Relaxed structures from a DFT study of Hf on Si's site in Si3N4 (P31c)

They can include metastable forms and reference structures, such as a clean host or a free molecule. Learned potentials proposed many of the starting structures, and made any amorphous part.

A periodic cell (HfN48Si35, charge -2), relaxed in r2SCAN with forces of up to 0.29 eV/Å left:
84
Lattice="3.8763 -6.7139 5.6197 -7.7525 0 5.6197 -3.8763 -6.7139 -5.6197" pbc="T T T"
N -3.902 -6.789 -3.957
N -2.576 -4.701 -2.669
N -2.714 -8.877 -2.639
N -6.34 -6.716 -2.553
N -5.044 -9.362 -1.305
N -8.757 -6.366 -1.261
N -1.018 -6.382 -1.258
N -1.161 -2.67 -1.283
Si -3.574 -8.428 -1.177
N -3.895 -6.71 -1.181
Si -2.567 -5.598 -1.204
Si -5.519 -6.131 -1.138
N -5.701 -4.412 -1.137
Hf -1.185 -10.193 -0.056
Si -6.174 -9.599 -0.012
Si -7.967 -7.252 0.002
Si -0.175 -7.209 0.016
Si -5.263 -3.267 0.047
Si -2.33 -2.901 -0.019
N -2.745 -8.802 0.237
N -6.327 -6.751 0.248
N -2.701 -4.59 0.196
N -5.585 -9.029 1.538
N -8.78 -7.04 1.534
N -1.031 -7.046 1.533
N -1.733 -2.349 1.531
Si 0.186 -11.788 1.562
Si -10.324 -7.85 1.625
Si -2.572 -7.845 1.625
Si -3.573 -5.018 1.638
N -5.027 -4.078 1.558
Si -5.509 -7.296 1.672
N -3.892 -6.703 1.671
Si -1.661 -0.621 1.672
N -1.01 -10.659 1.947
N -0.071 -4.528 2.378
N -3.845 -11.177 2.496
N -7.739 -4.485 2.469
Si 1.487 -3.842 2.615
Si -4.083 -12.86 2.813
Si -5.203 -10.154 2.805
Si -7.989 -6.162 2.82
Si -0.177 -6.228 2.829
Si -6.187 -3.824 2.797
Si -9.122 -3.479 2.781
Si -1.373 -3.48 2.786
Si -2.297 -10.486 2.933
N -6.491 -11.306 3.01
N -2.664 -4.604 3.034
N -6.54 -2.145 3.022
N -2.689 -8.8 3.059
N 1.394 -6.823 3.118
N -6.335 -6.69 3.055
N 2.127 -4.506 3.962
N -4.964 -9.354 4.336
N -5.559 -4.384 4.308
Si -6.436 -12.298 4.447
N -1.038 -6.397 4.356
Si -7.452 -1.719 4.435
Si -3.554 -8.38 4.468
N -3.887 -6.69 4.483
Si -5.513 -6.11 4.484
Si -2.562 -5.584 4.455
Si 2.377 -5.993 4.709
N -7.537 -8.779 5.17
N -0.037 -8.976 5.302
N -3.859 -2.213 5.256
Si -5.207 -3.244 5.549
Si -6.105 -9.552 5.612
Si -0.237 -7.284 5.62
N -6.569 -11.217 5.801
N -2.662 -4.566 5.836
N -6.502 -2.126 5.813
N -2.636 -8.788 5.864
N 1.378 -6.808 5.889
N -6.309 -6.607 5.916
N -5.03 -4.058 7.044
N -5.503 -9.018 7.149
N -1.035 -7.011 7.17
Si -2.575 -7.805 7.288
Si -5.527 -7.272 7.344
N -3.885 -6.686 7.289
Si -3.582 -4.989 7.259
N -3.813 -6.755 10.052
